| Formula | Symmetry | Case | experiment | Functional | Remark | Result |
|---|---|---|---|---|---|---|
| Ta3Al2C | P4_132, #213 | Rh_Al center, 1/8 substitution | - | r²SCAN+rVV10+SOC | doubtful: it includes the strain energy of another functional's geometry | substitution energy -1.06 eV |
| SrMoNiP2 | I-4m2 | (100) surface, 7.8 Å film | - | TM | - | density of states within about 0.2 eV of the Fermi level 0.532 states/eV per atom |
| TaAl6 | I4/mmm | (001) surface, 14.3 Å film | - | HSE | - | density of states within about 0.2 eV of the Fermi level 0.447 states/eV per atom |
| PtSe2 | R-3m | sheet, 3 layers | - | HSE06+D3 | - | ionization energy 5.58 eV |
| GeS | P3m1 | sheet, 3 layers | GeS (Pnma): electron affinity 4.11 eV (photoemission ionisation energy minus band gap) | HSE | doubtful | electron affinity 5.79 eV |
| CaNiO3 | R-3c, #167 | - | - | PET-OMAD-S (machine-learned potential) | - | volume 9.9 Å³/atom |
| TaCu2Zn3(110) | P4/mmm, #123 | film thickness 4.0 Å | - | HSEsol+SOC | doubtful | density of states within about 0.2 eV of the Fermi level 0.366 states/eV per atom |
| ordered SbTeSe0.25S0.75 | P1, #1 | - | - | GGA-PBEsol | - | mean distance from S to its 3 nearest neighbours 2.672 Å |
| MgRuIn2 | Cmcm, #63 | - | - | SG4 | - | density of states within about 0.2 eV of the Fermi level 0.312 states/eV per atom |
| CaMg8Rh4 | I4/mmm, #139 | - | - | r²SCAN | doubtful: the average over energy may be far from the value at the Fermi level itself, and can even change the other way | density of states within about 0.4 eV of the Fermi level 0.474 states/eV per atom |
| PdAu4Ag4(001) | I4/mmm, #139 | film thickness 6.0 Å | - | r²SCAN | - | surface energy 1.15 J/m2 |
| UPb2 | Cmmm, #65 | - | - | GGA-PBEsol | - | lattice constant a 4.475 Å; lattice constant b 14.76 Å; lattice constant c 4.783 Å; density 13.72 g/cm³; mean distance to the nearest neighbour 3.234 Å; shortest distance between two atoms 3.181 Å |
| Ga2Al2NP3 | R3m, #160 | neutral V_N center, supercell of 32 atoms | - | HSE | - | calculated gap between filled and empty levels 0.000 eV |
| Mg4IrPtSn2 | P-6m2, #187 | Mn_Ir center, 1/4 substitution | - | HISS | doubtful | net spin moment of the cell 3.813 μB |
| IrCu3(100) | P4/nmm, #129 | film thickness 4.0 Å | - | GGA-PBEsol | - | surface energy 2.29 J/m2 |
| Sr2ZnS3 | Pnma, #62 | Cd_Zn center, 1/8 substitution | - | r²SCAN+SOC | doubtful: it includes the strain energy of another functional's geometry | substitution energy 0.52 eV |
| In2CoNiSb2(11-20) | R3m, #160 | film thickness 6.5 Å | - | HSE12 | - | calculated band gap 0.00 eV |
| LiGaSi2O6 | C2/c | - | volume 10.21 Å³/atom (diffraction) | MACE-MPA-0 (machine-learned potential) | - | volume 10.6 Å³/atom |
| CaPtAuAl2 | P4/nmm, #129 | neutral N_i center, 30-site supercell, all Δμ = 0 relative to the elemental phases | - | HSE | doubtful: it includes the strain energy of another functional's geometry | defect formation energy 0.30 eV |
| TiTa2VSi8 | C2, #5 | neutral H_i center, supercell of 36 atoms | - | r²SCAN | - | density of states within about 0.4 eV of the Fermi level 0.399 states/eV per atom |
| ZrPd5Ga | P4/mmm, #123 | neutral V_Pd center (12-fold site), 28-site supercell, all Δμ = 0 relative to the elemental phases | - | revTPSS | doubtful: it includes the strain energy of another functional's geometry | defect formation energy 2.58 eV |
| Mo9PtNiCu | P4mm, #99 | - | - | r²SCAN | - | density of states within about 0.4 eV of the Fermi level 0.732 states/eV per atom |
| PdNiGe | P4/nmm, #129 | Sn_Ge center, 1/8 substitution | - | vdW-DF3-opt1 | - | density of states within about 0.4 eV of the Fermi level 0.232 states/eV per atom |
| Hf2MoPd | P4/mmm | - | - | MS1 | - | density of states within about 0.2 eV of the Fermi level 0.632 states/eV per atom; mean Fermi velocity 4.196 10⁵ m/s |